{"formula": "ThCl2", "sg": "P-3m1", "xc": "r²SCAN+rVV10, for the best-conducting or the mean polarisation", "lowest plasmon excitation energy (polarization-averaged or polarized along the best-conducting direction) [eV]": 2.53}
{"formula": "NbLiCl₆", "sg": "R3̄", "xc": "HSE06", "theoretical lowest direct bandgap [eV]": 3.24}
{"formula": "Sn₂CuLi₂", "sg": "P3̄m1", "xc": "r²SCAN", "enthalpy of formation [eV/atom]": -0.31}
{"formula": "BeGeN2", "sg": "Pm", "xc": "r²SCAN", "electron effective mass [m0]": 0.31}
{"formula": "Ag₃Rb₃P₂", "sg": "R3̄m", "xc": "r²SCAN", "magnetic moment [Bohr magnetons per atom]": 0.00}
{"formula": "AlLaH₆", "sg": "R3̄m", "case": "temperature: 600, doping: 21", "xc": "r²SCAN's bands with HSE06's correction to the gap (with spin-orbit coupling)", "theoretical signed energy gap Eg including SOC (negative for overlapping bands) [eV]": 3.38}
{"formula": "SnHfTe₄", "sg": "Cmc2₁", "xc": "HSE06+D3", "volume [Å³/atom]": 29.0}
{"formula": "Hg₅ZrMg₃", "sg": "R3m", "xc": "r²SCAN+rVV10", "crystallographic density Dx [g/cc]": 9.95, "energy relative to the most stable decomposition products [meV atom⁻¹]": 59, "cohesive energy [eV/atom]": 1.86, "electronic density of states at the Fermi level N(EF) [per eV per atom]": 0.40}
{"formula": "antiperovskite InSc₃B", "xc": "LDA", "volume [Å³/atom]": 19.2, "measured": "volume 18.96 Å³/atom (diffraction)"}
{"formula": "LiBTe2", "sg": "I-42d", "xc": "DD-r²SCANH with spin-orbit coupling", "offset of the lowest direct gap above the band gap computed with DD-r²SCANH [eV]": 0.00}
{"formula": "Pb2BrCl3", "sg": "Pmn21", "xc": "r²SCAN+rVV10", "pressure derivative of the average refractive index (dn/dP) [10⁻³ per GPa]": 31.56, "maximum stress-optic constant C [per TPa]": 24.5, "largest longitudinal-mode acousto-optic figure of merit [10⁻¹⁵ s³/kg]": 71.14, "Brillouin figure (n⁷p²/ρv)_max [10⁻⁹ m² s/kg]": 970}
{"formula": "LiCoF4", "sg": "P21/c", "xc": "r²SCAN+U", "volume [Å³/atom]": 10.7, "measured": "volume 10.65 Å³/atom (diffraction)"}